formula & symmetry & system & method & remark & result & measured \\
\hline
CuCd & Fd-3m & - & GGA-PBE & without LO-TO splitting & highest optical phonon frequency at Γ 179 cm-1 & - \\
InGaS2 & - & sheet, +0.5% biaxial strain in its plane & GGA-PBEsol & - & hole effective mass (harmonic mean over directions) 3.600 mₑ; strain energy 0.249 meV atom⁻¹; avg. in-plane σ$_{2D}$ (tension > 0) 0.459 N/m & - \\
NaAgCl$_2$ & P4/mmm & - & WC & - & calculated E$_g$ (direct) 3.447 eV & - \\
YScAl$_2$O$_6$ & P2$_1$/c & - & GGA-PBEsol & - & hole effective mass (harmonic mean over directions) 1.157 mₑ & - \\
Tl$_2$OsCl$_3$Br$_3$ & Fmm2 & +3.6% biaxial strain in the (001) plane, other dimensions held & GGA-PBEsol & - & average nearest-neighbour interatomic distance 2.626 Å; smallest first-neighbour distance of osmium 2.315 Å; longest Os–neighbour distance in the first coordination sphere 2.476 Å & - \\
layered hexagonal AlN & - & at 10 GPa & PW91 & - & cell volume per atom 9.6 Å3/atom & AlN (P63mc) at ambient pressure: volume = 10.43 Å³/atom (diffraction) \\
HfSe$_2$ & - & ultrathin sheet & GGA-PBE & - & CBM depth below vacuum 4.87 eV & - \\
Ba$_{10}$N$_5$ClBr$_4$ & R$\bar{3}$m & +1.5% uniaxial strain along [11-20] & PET-OMAD-S (machine-learned potential) & - & strain energy 0.776 meV atom⁻¹; axial stress under uniaxial loading (tensile positive) 0.585 GPa & - \\